Simulation summary

With GGA-PBEsol, we obtain for Hf6AlGaN (F-43m, No. 216) a volume per atom of 18.0 Å^3/atom.
With HSE, we obtain for ordered MgSn0.5Si0.5N2 (I-42m, No. 121) (at 3 GPa) a volume per atom of 11.8 Å^3/atom.
With GGA-PBEsol, we obtain for Pd4Ni4Si3Ge (I4mm) a volume per atom of 12.6 Å^3/atom.
With PET-MAD-S 1.6 (machine-learned potential), we obtain for ScCu5Sb (P4/mmm, No. 123) a volume per atom of 15.7 Å^3/atom.
Calculations on RhPtAgAl (F-43m, No. 216) (at 5 GPa) with GGA-PBEsol yield a volume per atom of 14.5 Å^3/atom.
Calculations on Mg3PtAu2 (P4/mmm, No. 123) with GGA-PBEsol yield a volume per atom of 16.6 Å^3/atom.
As measured, TaB2 (P6/mmm) has a volume of 8.81 Å³/atom (diffraction). Calculations on AlB2-type tantalum diboride (P6/mmm, No. 191) with r²SCAN+rVV10 yield a volume per atom of 9.1 Å^3/atom.
Calculations on Pd2PtAl2 (C2, No. 5) with HSE yield a volume per atom of 15.2 Å^3/atom.
Calculations on Ni5Au (P4/mmm, No. 123) with PET-OMat-S (machine-learned potential) yield a volume per atom of 12.0 Å^3/atom.
With HSE06+D3, we obtain for C2H6Cl5SeTa (Cmc2_1, No. 36) a volume per atom of 18.1 Å^3/atom.
As measured, CO2 (Pa-3) has a volume of 14.82 Å³/atom (150 K, diffraction). With PET-MAD-S 1.6+D3(BJ) (machine-learned potential), we obtain for carbon dioxide-III (Cmce, No. 64) a volume per atom of 14.2 Å^3/atom.
Calculations on HfRhP (Pnma, No. 62) with r²SCAN+SOC yield a volume per atom of 14.9 Å^3/atom.